Computed values

Q: What does r2SCAN+D3(BJ) give for ScZrIn (#107)?
A: The formation energy is -0.38 eV per atom.

Q: What does r2SCAN+D3(BJ)-ATM give for sulfur incorporated on the oxygen sublattice (4-fold site) in KLaTi₂O₆ (#12) (1 in every 18 substituted)?
A: The computed largest energy gap near the Fermi level is 3.418 eV and the computed energy separation between the highest filled and lowest empty states is 3.418 eV.

Task: estimate the r²SCAN result for neutral titanium on the aluminum site in Ti₂TaRu₄Al (#160) (32-atom host supercell, chemical potentials taken from the elemental phases).
Answer: formation enthalpy 0.71 eV

Q: What does SCAN give for a neutral antimony vacancy in ordered AlP₀.₂Sb₀.₈ (#82) (supercell of 40 atoms) (remark: doubtful: a missing or small moment may come from starting with too little spin, or none)?
A: The computed energy separation between the highest filled and lowest empty states is 0.000 eV.

Q: What does r2SCAN+rVV10 give for MnSeF (#156)?
A: The near-Fermi-level density of states (DOS, window half-width ≈ 0.2 eV) is 0.324 states/eV per atom, the avg. Fermi velocity v_F is 3.211 10⁵ m/s, the DOS spin polarization near E_F is 99.99 % and the largest local magnetic moment (spin contribution) is 3.991 μB.

Task: estimate the GGA-PBEsol result for Pd substituting for Y in M-YTaO4 (C2/c) (1 in 4) (remark: doubtful).
Answer: computed largest energy gap near the Fermi level 1.721 eV
In the lab, undoped YTaO4 (C2/c) shows a band gap of 5.0 eV (transmittance).

Q: What does DFT-LDA give for CaInAs (P4/nmm)?
A: The near-Fermi-level density of states (DOS, window half-width ≈ 0.2 eV) is 0.308 states/eV per atom.

Task: estimate the GGA-PBEsol result for a neutral oxygen vacancy (3-fold site) in TiCu₃O₄ (#10) (32-atom host supercell, chemical potentials taken from the elemental phases).
Answer: formation enthalpy 3.86 eV

Task: estimate the GGA-PBEsol result for Cr7Ge (P4/mmm) (middle pair) (remark: doubtful).
Answer: minimum Ge–Ge separation 4.006 Å

Q: What does DFT-LDA give for B11 TiAu (#129)?
A: The near-Fermi-level density of states (DOS, window half-width ≈ 0.2 eV) is 0.543 states/eV per atom and the avg. Fermi velocity v_F is 4.157 10⁵ m/s.

Q: What does DFT-LDA give for nitrogen incorporated on the oxygen sublattice (site 2 of 3) in BaO₆Cl₂ (#43) (1 in every 24 substituted)?
A: The cell spin magnetic moment is 1 μB and the largest local magnetic moment (spin contribution) is 0.490 μB.

Q: What does HSE give for the ZrNi₂In₅(100) surface (#139) (film 6.5 angstroms in thickness)?
A: The computed electronic band gap is 0.00 eV.

Q: What does GGA-PBEsol give for the Ca₂AuGe₂(010) surface (#12) (film 4.4 angstroms in thickness)?
A: The surface energy γ is 1.03 J/m^2.

Task: estimate the GGA-PBEsol result for phosphorus incorporated on the oxygen sublattice in cubic rhenium trioxide (#221) (1 in every 24 substituted) (remark: doubtful).
Answer: substitution energy E_sub 4.80 eV

Q: What does HSE give for the (11-20) surface of Mg2Cd3S3Te2 (R3m) (4.3 Å film)?
A: The avg. NN distance r_NN is 2.489 Å, the film thickness (nucleus to nucleus) is 3.131 Å and the shortest interatomic distance is 2.367 Å.

Task: estimate the HSE result for the RhCo₃Ni₂(11-20) surface (#156) (film 5.1 angstroms in thickness).
Answer: computed electronic band gap 0.00 eV